Simulation summary

- Mo4Se5S3 (Cm): LAK theoretical E_g^dir 1.636 eV
- monoclinic HfO2 (P21/c), -1.2% biaxial strain in the (001) plane: GGA-PBEsol theoretical E_g^dir 4.062 eV; vs experimental value: unstrained HfO2 (monoclinic, P21/c): smallest direct gap 5.61 eV (powder, 300 K, diffuse reflectance)
- alpha-quartz SiO2 (P3_221), biaxially strained by +3.6% in the (0001) plane, cell otherwise fixed: GGA-PBE theoretical E_g^dir 6.436 eV; vs experimental value: unstrained SiO2 (P42/mnm): optical gap 8.75 eV (single crystal, 290 K, optical absorption threshold)
- potassium silver vanadium selenide K2AgVSe4 (Fddd), -2% (001) biaxial strain: GLLB-SC theoretical E_g^dir 1.778 eV
- WSTe (R3m), +0.5% biaxial strain in the (0001) plane: HSE06@PBE theoretical E_g^dir 2.000 eV
- In2AlPAs2 (Cm), under an applied pressure of 8 GPa: HSE06@PBE theoretical E_g^dir 1.828 eV
- indium scandium oxide InScO3 (P6_3/mmc): B3LYP theoretical E_g^dir 4.512 eV
- scandium aluminum oxide ScAlO3 (C2/m), -1.5% (001) biaxial strain: vdW-DF2 theoretical E_g^dir 4.040 eV